According to DFT (PBEsol), AlIn3Bi4 (P-43m, cubic) has a volume per atom of 37.4 Å^3/atom.

At the GW (G0W0 from PBE) level, HfCl4 (P2/c, monoclinic) shows a calculated minimum direct band gap of 6.479 eV.

At the r2SCAN+D3(BJ) level, a nanosheet of SbP (remark: doubtful) shows an ionisation energy of 4.46 eV.

According to optB88-vdW, MgZnO2 (Imma, orthorhombic) (remark: doubtful: it includes the strain energy of another functional's geometry) has a relative energy vs. R-3m ordering of -1.643 meV per atom.

According to SevenNet-l3i5 (machine-learned potential), PtCo2Al6 (P4/mmm, tetragonal) (at 2 GPa) has a volume per atom of 15.5 Å^3/atom.

At the DFT (PBE) level, NaNCO (R3m, rhombohedral) (+2.4% uniaxial strain along [0001]) shows a ΔE vs. the undeformed cell of 1.592 meV per atom and a longitudinal stress in uniaxial tension (+) or compression (−) of 1.759 GPa.

According to r2SCAN meta-GGA, Zr2NbCN2 (Cm, monoclinic) (Cm order with 67% unlike pairs) has a ΔH_f of -1.09 eV/atom.

At the DFT (PBEsol) level, MoVC2 (R-3m) shows a density ρ of 7.494 g cm⁻³, an average nearest-neighbor distance of 2.098 Å, a lattice parameter along the a axis of 2.991 Å, a unit cell dimension c of 14.66 Å and an average of the 6 shortest interatomic distances from the Mo site of 2.154 Å.

According to PBE+D3(BJ), 15R-ZnS (at 12 GPa) has a volume per atom of 17.2 Å^3/atom. In the lab, ZnS (15-layer polytype, R3m) at ambient pressure shows a volume of 19.85 Å³/atom (diffraction).

At the DFT (PBE) level, B3 HfN (remark: doubtful) shows an average v_F of 7.465 10⁵ m/s.

At the DFT (PBEsol) level, LiCdBi (F-43m) (on the lattice of LiMgBi) shows a B_0 of 41 GPa.

According to HSE06@PBE, Mg3Cd4SeTe6 (Cm, monoclinic) (+2% biaxial strain in the (001) plane, other dimensions held) has a calculated minimum direct band gap of 1.895 eV.

At the DFT (PBEsol) level, PbSnTi2O6 (P4/mmm) shows a volume per atom of 11.9 Å^3/atom.

According to DFT (PBEsol), cubic perovskite LaAlO3 (-3% uniaxial strain along [111]) has a lattice parameter along the a axis of 3.750 Å, a density ρ of 6.743 g cm⁻³, an average nearest-neighbor distance of 2.024 Å, a shortest bond length from O to its first coordination sphere of 1.875 Å, a longest O bond length in the first coordination shell of 1.875 Å and a mean transverse strain ε_trans of 0.624 %. As measured, unstrained LaAlO3 (perovskite, Pm-3m) has a = 3.79 Å (cubic perovskite cell). As measured, unstrained LaAlO3 (rhombohedral perovskite, R-3c) has a density of 6.51 g/cm³.

According to PBEsol0, Sn4S5Se3 (P3m1, trigonal) has a calculated minimum direct band gap of 2.060 eV. Experiment gives SnS1.25Se0.75 (alloy, P-3m1) an optical gap of 1.71 eV (300 K, piezoreflectance).

At the DFT (PBE) level, Li2Ba2Mg2O5 (P-3m1, trigonal) (remark: doubtful) shows an orientationally averaged effective hole mass (harmonic average) of 1.022 m_e.

At the r2SCAN+rVV10 level, In2AlB3N6 (P3m1, trigonal) shows an electronic density of states near the Fermi level (within about 0.4 eV) of 0.334 states/eV per atom.

According to DFT (PBEsol), a nanosheet of FeGaO2Cl2 has a net magnetic moment μ of 0.00 μB per atom.

At the DFT (PBEsol) level, MnFeP2 (Pmn2_1, orthorhombic) (+6.75% shear strain between [001] and [100]) shows a net magnetic moment μ of 0.22 μB per atom.

According to DFT (PBE), Ge3Si3N8 (P-6, hexagonal) has an electron effective mass of 0.37 m_e.

At the r2SCAN meta-GGA level, LiRu6P4 (P-6m2, hexagonal) shows an electronic density of states near the Fermi level (within about 0.4 eV) of 0.560 states/eV per atom.

At the DFT (PBE) level, InGaO3 (R-3, rhombohedral) (+2.25% shear strain between [1-100] and [11-20]) shows an electron effective mass of 0.17 m_e.

At the DFT (PBE) level, MgCdTe2 (R3m, rhombohedral) (remark: doubtful) shows a ⟨ε_∞⟩ of 6.936 and a n_avg (long-wavelength limit, mean over directions) of 2.634.

According to DFT (PBE), Cu3CoN (R3m) has a net magnetic moment μ of 0.12 μB per atom.